First-principles data

compound  space group  system  measured  functional  remark  formation energy [eV per atom]
AlLuO3  P3m1  -  -  DFT (PBE)  -  -3.0
InAlN2  Cm  -  -  PW91  doubtful: it includes the strain energy of another functional's geometry  -0.6
1T-SnSe2  -  -  formation enthalpy = -124.7 kJ/mol, or -0.4308 eV/atom (298 K)  MACE-MPA-0 (machine-learned potential)  doubtful: it includes the strain energy of another functional's geometry  -0.3
Ba10N5ClBr4  R-3m  -  -  AM05  doubtful: it includes the strain energy of another functional's geometry  -1.5
Nd2NiSi3  P-6m2  -  -  DFT (PBEsol)  -  -0.7
WVS4  P-6m2  -  -  PBE+D3(BJ)  -  -1.0
Zn3InPAs2  P-6m2  -  -  PET-OMAD-S (machine-learned potential)  -  0.0
SbNbTe4  P-6m2  -  -  PBE+D3(BJ)  -  -0.1
CsCl-type TiCu  -  initial structure: CsCl type  TiCu (P4/nmm): formation enthalpy = -22.2 kJ/mol (powder, calorimetry)  DFT (PBEsol)  doubtful: it includes the strain energy of another functional's geometry  0.0
EuBaTi2O6  P4/mmm  -  -  DFT (PBEsol)  -  -3.3
InAlGa2O6  R3  -  -  MACE-MPA-0 (machine-learned potential)  -  -2.2
IrNiSi2  Pmn2_1  -  -  PET-OMat-S (machine-learned potential)  -  -0.6
W2Ge3C5  I-4m2  -  -  PET-MAD-S 1.6 (machine-learned potential)  -  0.5
SrMnPbBi  I4/mmm  -  -  DFT-LDA  not the ground state  -0.1
Hf3Mn2AlC5  P63/mmc  -  -  DFT (PBE)  -  -0.5
ReMoO6  P4mm  -  -  DFT (PBE)  doubtful: it includes the strain energy of another functional's geometry  -1.8